Calculations on NaHg$_6$Zn (space group I$\bar{4}$2m) with r2SCAN+rVV10, from the optical spectrum yield an intraband plasma energy ħω_p of 4.79 eV. Calculations on Pb$_7$Bi$_4$Te$_{11}$Se$_2$ (space group P$\bar{1}$) (temperature: 300) with Boltzmann equation in PET-MAD, on a structure that the potential relaxed and DFT didn't yield a proportion of lattice thermal conductivity due to interband phonon tunnelling at room temperature (Boltzmann transport, machine-learned interatomic potential) of 36.78 %, a relative contribution of four-phonon processes to the scattering of heat-carrying modes at room temperature, from the Boltzmann transport equation with a machine-learned potential of 8.5 %, a phonon mean-free-path at a normalised accumulated thermal conductivity of 0.5 at room temperature (Peierls–Boltzmann equation, ML interatomic potential) of 18.6 nm, an aa component of the lattice thermal conductivity tensor at room temperature (phonon Boltzmann equation, ML interatomic potential) of 0.70 W/(m K), a lattice thermal conductivity κ$_b$ at room temperature from BTE calculations with an ML potential of 0.66 W/(m K) and a c-axis phonon thermal conductivity κ$_{ph}$ at room temperature (Boltzmann transport equation, MLFF) of 0.65 W/(m K). With HSE06, we obtain for Ge$_2$TeSe (space group R3m) an E$_f$ of -0.10 eV/atom. Calculations on MgAg$_2$Sn (space group Fm$\bar{3}$m) with r2SCAN yield a signed spin polarisation of the current (majority +, minority −) of 0.00 %, a lowest intraband plasma frequency over all polarization directions of 5.63 eV, an ω$_p$ (maximum over directions) of 5.63 eV, a resistivity–MFP product of 15.1 10⁻¹⁶ Ω m², a ρλ figure of merit along the optimum axis of 15.1 10⁻¹⁶ Ω m² and a ρ × λ (worst-case axis) of 15.1 10⁻¹⁶ Ω m². Experiment gives TeO2 (P41212) a density of 5.9 g/cm³. Experiment gives TeO2 (alpha-TeO2 (paratellurite), P41212) a smallest direct gap of 3.79 eV (powder, diffuse reflectance spectroscopy). Experiment gives TeO2 (amorphous) an optical gap of 3.37 eV. Calculations on TeO$_2$ (space group P$\bar{4}$2$_1$m) with HSE06+D3 yield a computed minimum direct energy gap of 4.91 eV, a computed band gap including spin-orbit coupling of 3.69 eV, a crystallographic density D$_x$ of 5.32 g/cm³ and an energy above the convex hull of competing phases of 25 meV atom⁻¹. Calculations on CuPd$_3$O$_4$ (space group C2) (temperature: 300) with Boltzmann equation in PET-OMat, on a structure that the potential relaxed and DFT didn't yield a Tr(κ$_L$)/3 at room temperature (BTE, ML interatomic potential) of 30.46 W/(m K), a κ$_L$ along the highest-κ$_L$ direction (BTE, MLIP, 300 K) of 34.91 W/(m K), a smallest principal value of the MLIP-based BTE lattice thermal conductivity tensor at room temperature of 27.57 W/(m K), a κ$_{ph}$ anisotropy ratio (max/min, 300 K, MLFF + BTE) of 1.27, a MLIP-BTE average κ$_{lat}$ at room temperature with no isotope scattering of 32.00 W/(m K) and an avg. phonon linewidth/frequency (300 K, BTE, ML potential) of 0.70 %. Calculations on Ba2Zn (space group I4/mmm) with r2SCAN, with independent particles yield a film extinction coefficient at 193 nm of 1.10 and a real part of the film's complex refractive index at 193 nm of 0.56. Calculations on Ca$_3$La$_6$BiP$_2$S$_6$ (space group R$\bar{3}$) with r2SCAN, with independent particles yield a film extinction coefficient at 193 nm of 1.80, a real part of the film's complex refractive index at 193 nm of 2.10 and a thickness needed to block 193 nm light to OD 3 of 58 nm. With r2SCAN, we obtain for AuHg3 (space group Pm-3m) an E$_f$ of 0.14 eV/atom. Calculations on Li$_2$TiSe$_3$ (111) (space group C2/m) with r2SCAN+rVV10 yield a surface energy σ of 0.53 J/m². With r2SCAN, we obtain for SrCa$_4$Ir (space group C2/c) an E$_f$ of -0.15 eV/atom. With r2SCAN, we obtain for BeSiS$_3$ (210) (space group Pmna) a surface energy σ of 0.25 J/m².